Computed values

BN (F-43m) (at 2 GPa) was studied in r2SCAN, where its average volume per atom equals 5.9 A^3/atom. When BN (F-43m) at ambient pressure is measured, the volume is 5.91 Å³/atom (diffraction).